Calculated properties

| formula | space group | case | functional | remark | result | measured |
|---|---|---|---|---|---|---|
| GeGaBiSe | P3m1 | - | BLYP+D3 | doubtful: it relaxed to a cell whose proportions differ from the given one's by over 8%; without LO-TO splitting | highest phonon wavenumber at q = 0 (without LO–TO splitting) 263 1/cm | - |
| CaPbTl2Se2I2 | R3m | - | r2SCAN+rVV10 | - | calculated density 6.462 g/cc; average nearest-neighbor distance 3.089 angstrom; length of lattice vector a 4.380 angstrom; unit cell dimension c 49.54 angstrom; average nearest-neighbor distance at the 3-coordinate I site 3.281 angstrom | - |
| LaO2 | I41/amd | - | PBEsol | doubtful: a missing or small moment may come from starting with too little spin, or none | theoretical energy gap 0.0 eV | - |
| FeAuIBr<sub>3</sub> | P1 | - | r2SCANh | - | magnetic moment per atom 0.0 μ_B/atom | - |
| ZrCu2Si | P63/mmc | - | MACE-MPA-0 (machine-learned potential) | - | arithmetic mean of the Voigt and Reuss shear moduli 62.33 GPa; VRH Young's modulus 165.1 GPa; C<sub>11</sub> 241.2 GPa; C<sub>12</sub> 145.9 GPa; C<sub>13</sub> 99.04 GPa; C<sub>33</sub> 245.7 GPa | - |
| Tl2Sc2As2O | I4/mmm | - | SCAN+rVV10 | doubtful: it includes the strain energy of another functional's geometry | ΔH<sub>f</sub> -1.3 eV/atom | - |
| ordered GeCdS<sub>1.5</sub>Te<sub>0.5</sub> | Cm | - | r2SCAN | doubtful: it includes the strain energy of another functional's geometry | ΔH<sub>f</sub> -0.4 eV/atom | - |
| C<sub>6</sub>H<sub>6</sub>BFO<sub>2</sub> | P2<sub>1</sub>/c | biaxial ε<sub>∥</sub> = -1%, (010) plane | rVV10 | - | V/N 9 Å³ per atom | unstrained C6H6BFO2 (P21/c): volume = 9.74 Å³/atom (100 K, diffraction) |
| Co<sub>7</sub>Cr | P4/mmm | biaxial ε<sub>∥</sub> = +3%, (001) plane | PBEsol | doubtful | V/N 11 Å³ per atom | - |
| Ga<sub>2</sub>TiMg | P4/mmm | - | optB88-vdW | - | V/N 16 Å³ per atom | - |
| Sr2HfTiO6 | P4/mmm | - | B1WC | - | E<sub>onset</sub> (α = 10 μm⁻¹) 4.461 eV; reflectivity at 589 nm 13.11 %; index of refraction n for 589 nm light 2.135; absorption index k at 589 nm 0.000; index of refraction n for 193 nm light 2.034; absorption index k at 193 nm 0.581 | - |
| W2C | P-31m | +2% biaxial strain in the (11-20) plane | LDA | - | theoretical energy gap 0.0 eV | unstrained W2C (hexagonal): band gap = 0 eV (a metal, no gap) |
| MnCaNa<sub>2</sub>P<sub>2</sub>O<sub>8</sub> | P-3m1 | - | PBEsol | - | maximum atom-resolved spin moment 4.469 μ_B | - |
| Sn<sub>2</sub>CaSe<sub>3</sub> | Immm | - | SOGGA | - | V/N 26 Å³ per atom | - |
| Cr<sub>4</sub>GeC<sub>2</sub>As | P-6m2 | - | HSE06 | doubtful | V/N 13 Å³ per atom | - |
| Al<sub>6</sub>Ga<sub>2</sub>Ir | P-62m | - | WC | - | V/N 17 Å³ per atom | - |
| Y3As4 | I-43d | - | PET-OMat-S (machine-learned potential) | - | ΔH<sub>f</sub> -1.1 eV/atom | - |
| GeHF<sub>3</sub> | P6<sub>3</sub> | under 8 GPa pressure | HSE06+BSE | - | binding energy of the lowest zero-momentum exciton 2.206 eV; lowest bright exciton energy 6.795 eV; n<sub>BSE</sub>(589 nm) 1.646 | - |
| VSb3S8 | R-3m | on the lattice of VSb3Se8 | r2SCAN+rVV10 | - | electronic density of states near the Fermi level (within about 0.4 eV) 0.309 states/eV per atom; spin polarisation in the vicinity of the Fermi level -5.41 %; maximum atom-resolved spin moment 1.776 μ_B | - |
| Sr<sub>5</sub>N<sub>2</sub>Se<sub>2</sub> | C2/m | biaxial ε<sub>∥</sub> = -1.5%, (001) plane | MACE-MPA-0 (machine-learned potential) | - | energy relative to the unstrained structure 3.327 meV/atom; average in-plane stress (tensile positive) -1.315 GPa | - |
| C4O2Se4 | P21/c | - | MACE-MPA-0+D3(BJ) (machine-learned potential) | doubtful: it relaxed to a cell whose proportions differ from the given one's by over 8%; without LO-TO splitting | highest phonon wavenumber at q = 0 (without LO–TO splitting) 1549 1/cm | - |
| UAsSe | I4/mmm | - | r2SCAN | - | magnetic moment per atom 0.8 μ_B/atom | UAsSe (P4/nmm): saturation moment per atom = 0.43 μB (4.2 K, spontaneous moment from easy-axis magnetisation) |
| Ba2PtF6 | I4/mmm | - | mBEEF | doubtful: it includes the strain energy of another functional's geometry | ΔH<sub>f</sub> -3.0 eV/atom | - |
| Pd<sub>3</sub>Pt<sub>2</sub>Fe<sub>3</sub> | P-4m2 | - | WC | - | theoretical energy gap 0.0 eV | - |
| Ni<sub>3</sub>Pd<sub>2</sub>Co<sub>2</sub> | Imm2 | - | PET-OMat-S (machine-learned potential) | - | K<sub>0</sub> 172 GPa | - |
| Ga4B3N7 | R3 | - | HSE06+BSE | - | n<sub>BSE</sub>(589 nm) 2.320 | - |
| Cu<sub>2</sub>Ni<sub>3</sub>Co | P3m1 | -1.2% strain applied along the [11-20] axis | PBEsol | - | V/N 11 Å³ per atom | - |
| WCaSrO<sub>5</sub> | P1 | - | RPA@r2SCAN | - | ΔH<sub>f</sub> -2.8 eV/atom | - |
| orthorhombic Cd2SnSTeSe | Cmcm, No. 63 | - | PBEsol | - | ΔH<sub>f</sub> -0.4 eV/atom | - |
| Cs<sub>2</sub>ZnSi | Cmcm, orthorhombic | -2% biaxial strain in the (001) plane | PBEsol+D3(BJ) | - | CBM effective mass 0.46 m_0 | - |
| CuCo<sub>3</sub> | P-6m2 | - | r2SCAN | - | magnetic moment per atom 1.3 μ_B/atom | - |
| Ba2CoB2O6 | R-3m | +3.6% biaxial strain in the (0001) plane | SevenNet-0 (machine-learned potential) | - | V/N 14 Å³ per atom | - |